| Compound | Space group | lab value | Functional | Calculated band gap [eV] |
|---|---|---|---|---|
| SrAlSiH | P3m1, #156 | band gap = 0.63 eV (powder, optical absorption) | DD-r²SCANH with spin-orbit coupling | 1.2 |
| Y2Ge2O7 | C2/m, #12 | - | HSE06 | 5.9 |
| K2SnAs2S6 | P-3, #147 | band gap = 1.89 eV (powder, diffuse reflectance) | HSE06 | 1.8 |
| CsSrHgSb | F-43m, #216 | - | HSE06 | 1.2 |
| K2PbBi3 | P6_3/mmc, #194 | - | r2SCAN | 0.0 |
| Ba2GdNiO6 | Fm-3m, #225 | - | r²SCAN+U | 0.0 |
| TiSi2S4Br3 | Imma, #74 | - | HSE06 | 2.3 |
| BS | R-3m | BS (rhombohedral layered r-BS, R-3m): band gap = 3.1 eV (powder, 300 K, UV-visible absorption spectroscopy) | r²SCAN+rVV10 | 2.1 |
| NaAuS4O14 | P2_1/c, #14 | - | DD-r²SCANH with spin-orbit coupling | 6.1 |
| K2NiF4-type K2MnF4 | - | - | r2SCAN | 3.1 |
| Ag2SrSiS4 | I-42m, #121 | band gap = 2.08 eV (tetragonal Ag2BaGeS4 type, powder, diffuse reflectance) | HSE06 | 1.8 |
| HgNiS2 | C2/m, #12 | - | r²SCAN+rVV10 | 0.7 |
| Cu2AlPSe4 | I-4, #82 | - | HSE06 | 0.8 |
| WRh3 | P6_3/mmc, #194 | - | PBE | 0.0 |
| Ba2ScSbO6 | Fm-3m, #225 | band gap = 4.2 eV (powder, diffuse reflectance) | DD-r²SCANH with spin-orbit coupling | 6.4 |
| Ca2IrC2 | Pnma, #62 | - | r2SCAN | 0.0 |
| La3Ir5Si | P-3m1, #164 | - | PBE | 0.0 |
| RaPa2O6 | P4/mmm | - | HSE06 | 4.9 |
| LaTeF | P4/nmm, #129 | - | HSE06 | 1.3 |
| Ta4VB4 | Immm | - | PBE | 0.0 |
| MgBe3H8 | P-4 | - | HSE06 | 5.7 |
| Fe3TiO6 | P-1, #2 | - | r²SCAN+U | 1.3 |
| MnWO5 | P-1 | - | r²SCAN+rVV10 | 1.8 |
| RbLi2CuS2 | I4/mmm, #139 | - | HSE06 | 3.8 |